compound; space group; case; theory; remark; result; lab value
Ba₂Au₃AgGa₄; C222; point defect Cs(Ba), substituted fraction x = 1/6; hybrid DFT (HSE06); -; density of states within about 0.4 eV of the Fermi level 0.446 states/eV per atom; -
Bi2Sb4SeTe8; Cm; sheet, 2 layers; r2SCAN+D3(BJ); doubtful; ionization energy 4.91 eV; -
HfZrTi4N6; P3m1; neutral Ti vacancy (site 3 of 4), 48-atom cell, from the pure elements; r2SCAN+SOC; doubtful: it includes the strain energy of another functional's geometry; formation energy 3.03 eV; -
Ti₄SbN₂S; P-6m2; neutral point defect Cᵢ, 32-atom simulation cell; DFT (LDA); -; density of states within about 0.4 eV of the Fermi level 0.466 states/eV per atom; -
NaMg2InSe4; I-42m; (100) surface, 15.6 Å film; r2SCAN+D3(BJ); -; ionization energy 5.73 eV; -
ordered Cd₀.₅Hg₀.₁₂₅Zn₀.₃₇₅Se; Cm; neutral point defect V(Se) (site 5 of 8), 32-atom simulation cell; N12-SX; -; "calculated widest gap near the Fermi level 1.576 eV; calculated gap between filled and empty levels 1.576 eV"; -
AgAl8; I4/mmm; -; PET-OMAD-S (machine-learned potential); -; "elastic constant C44 38.75 GPa; Poisson's ratio (Hill average) 0.311; longitudinal speed of sound in a polycrystal 5.970 km/s; transverse speed of sound in a polycrystal 3.129 km/s; elastic Debye temperature 411.1 K"; -
PtCo2Rh3Al6; Cmmm; -; hybrid DFT (HSE06); -; "density of states within about 0.4 eV of the Fermi level 0.216 states/eV per atom; spin polarisation near the Fermi level 31.54 %; largest spin moment on one atom 1.269 μB"; -
ScTiTaO₆(100) slab; P4₂nm; slab thickness = 9.4 Å; hybrid DFT (HSE06); -; electron affinity 4.38 eV; -
MgY₂Au; P4/mmm; -; hybrid DFT (HSE06); doubtful: it includes the strain energy of another functional's geometry; formation energy -0.52 eV/atom; -
NbVMo2B4; Amm2; -; MACE-MPA-0 (machine-learned potential); -; formation energy -0.66 eV/atom; -
ordered Sn₀.₄Ge₀.₆S₀.₄Se₀.₆; Cm; neutral point defect V(S) (5-fold site), 50-atom host supercell, chemical potentials taken from the elemental phases; N12; doubtful: it includes the strain energy of another functional's geometry; formation energy 1.46 eV; -
Cs₂H₂Hg₃OI₈; P1; -; hybrid DFT (HSE06); -; "calculated widest gap near the Fermi level 2.752 eV; calculated gap between filled and empty levels 2.752 eV"; -
HfTi₂Se; -; (110)-oriented film, ~10 Å thick, indexed on the ordered crystal's axes, outermost Ti replaced by Mo; rev-vdW-DF2; -; work function 3.89 eV; -
SiSn; C2; neutral Si vacancy (site 1 of 3), 30-atom cell; DFT (r2SCAN); -; largest shift of a host atom 2.073 Å; -
CoNi₃Cu₂Al₆; Amm2; neutral point defect V(Ni) (site 3 of 3), 24-atom host supercell, chemical potentials taken from the elemental phases; hybrid DFT (HSE06); doubtful: it includes the strain energy of another functional's geometry; formation energy 1.28 eV; -
Heusler ZrCo₂Al; -; -; rVV10; -; net magnetic moment 0.25 μB/atom; saturation moment per atom 0.1975 μB
Y₃Cu₃Al₂In; Amm2; -; mBEEF; -; density of states within about 0.4 eV of the Fermi level 0.490 states/eV per atom; -
LaScNiS₃(010) slab; P2₁/m; slab thickness = 3.7 Å; DFT-PBEsol; -; ionization energy 4.09 eV; -
Mg₄Pt₂Ag₅Pd; Cm; -; MACE-MPA-0 (machine-learned potential); -; "transverse speed of sound in a polycrystal 1.897 km/s; elastic Debye temperature 245.1 K"; -
Mg₂Zn₄Se₃Te₃; Cm; point defect Sb(Te) (next to 4 Zn), substituted fraction x = 1/9; hybrid DFT (HSE06); -; "calculated widest gap near the Fermi level 1.605 eV; calculated gap between filled and empty levels 0.000 eV"; -
Co2Pd2Ni; I4mm; -; DFT (r2SCAN); -; "lattice constant a 2.638 Å; lattice constant c 17.93 Å; density 10.36 g/cm³; mean distance to the nearest neighbour 2.514 Å; shortest distance between two atoms 2.436 Å"; -
CoNi₂Sn₄(001) slab; C2/m; slab thickness = 15.0 Å; DFT-PBEsol; -; surface energy 1.02 J/m2; -
ordered CaNi₂Al₀.₅Ga₁.₅; C222; -; MACE-MPA-0 (machine-learned potential); -; bulk modulus 75 GPa; -